ordered W0.5Mo0.5Te2 (P-6m2), biaxially strained by +3% in the (0001) plane / rev-vdW-DF2 / lattice constant a: 3.656 Å / lattice constant c: 13.89 Å / density: 8.160 g/cm³ / mean distance to the nearest neighbour: 2.761 Å / shortest distance from Mo to its first shell of neighbours: 2.760 Å / longest distance from Mo to its first shell of neighbours: 2.760 Å
Co5SiC2 (I4/mcm) / PBE / lattice constant a: 5.548 Å / lattice constant c: 9.559 Å
ordered Ta0.2Nb0.8C (C2/m), ε_[010] = +3%, uniaxial / PBEsol / lattice constant a: 10.33 Å / lattice constant b: 3.238 Å / lattice constant c: 7.640 Å / density: 9.114 g/cm³ / mean distance to the nearest neighbour: 2.210 Å / shortest distance from C to its first shell of neighbours: 2.198 Å
MnN (I-4m2), -0.75% biaxial strain in the (001) plane / PBE / lattice constant a: 3.012 Å / lattice constant c: 4.368 Å / density: 5.780 g/cm³ / mean distance to the nearest neighbour: 1.860 Å / shortest distance from Mn to its first shell of neighbours: 1.860 Å / longest distance from Mn to its first shell of neighbours: 1.860 Å
LiCuBi2S6 (R3), biaxially strained by -1.2% in the (0001) plane / PBEsol / lattice constant a: 6.443 Å / lattice constant c: 17.38 Å / density: 5.430 g/cm³ / mean distance to the nearest neighbour: 2.429 Å / shortest distance from S to its first shell of neighbours: 2.355 Å / longest distance from S to its first shell of neighbours: 2.798 Å
HfTaMoC3 (P-3m1), ε_[11-20] = -2.25%, uniaxial / r²SCAN / lattice constant a: 3.170 Å / lattice constant c: 15.59 Å / density: 12.20 g/cm³ / mean distance to the nearest neighbour: 2.208 Å / shortest distance from Ta to its first shell of neighbours: 2.212 Å / longest distance from Ta to its first shell of neighbours: 2.237 Å
InBr (Cmcm), ε_[100] = -2%, uniaxial / rev-vdW-DF2 / lattice constant a: 4.419 Å / lattice constant b: 12.36 Å / lattice constant c: 4.690 Å / density: 5.047 g/cm³ / mean distance to the nearest neighbour: 3.040 Å / shortest distance from In to its first shell of neighbours: 3.040 Å [experiment: InBr (Cmcm): a = 4.46, b = 12.39, c = 4.73 Å (diffraction, on the paper's own axes); unstrained InBr (orthorhombic, Cmcm): density = 4.96 g/cm³ (298 K)]
ordered NbReSe3.5Te0.5 (Pm), biaxially strained by +3% in the (001) plane / PBE+D3(BJ) / lattice constant a: 6.158 Å / lattice constant b: 3.392 Å / lattice constant c: 12.41 Å / density: 7.935 g/cm³ / mean distance to the nearest neighbour: 2.574 Å / shortest distance from Se to its first shell of neighbours: 2.475 Å
RuIr (P-6m2) / PBEsol / lattice constant a: 2.708 Å / lattice constant c: 4.307 Å / density: 17.81 g/cm³ / mean distance to the nearest neighbour: 2.661 Å / shortest distance from Ru to its first shell of neighbours: 2.661 Å / longest distance from Ru to its first shell of neighbours: 2.708 Å
Pb5CdTe6 (C2/m), ε_[100] = -1%, uniaxial / PBEsol / lattice constant a: 7.718 Å / lattice constant b: 13.54 Å / lattice constant c: 7.851 Å / density: 8.218 g/cm³ / mean distance to the nearest neighbour: 3.110 Å / shortest distance from Cd to its first shell of neighbours: 3.052 Å
ordered Ga0.5Al0.5N (P3m1) / PBEsol / lattice constant a: 3.147 Å / lattice constant c: 10.19 Å / density: 4.741 g/cm³ / mean distance to the nearest neighbour: 1.911 Å
NaInO2 (R-3m), biaxially strained by +2.4% in the (0001) plane / PBE / lattice constant a: 3.365 Å / lattice constant c: 16.39 Å / density: 5.266 g/cm³ / mean distance to the nearest neighbour: 2.320 Å / shortest distance from O to its first shell of neighbours: 2.260 Å / longest distance from O to its first shell of neighbours: 2.501 Å [experiment: unstrained NaInO2 (rhombohedral delafossite, R-3m): a = 3.235 Å (hexagonal setting)]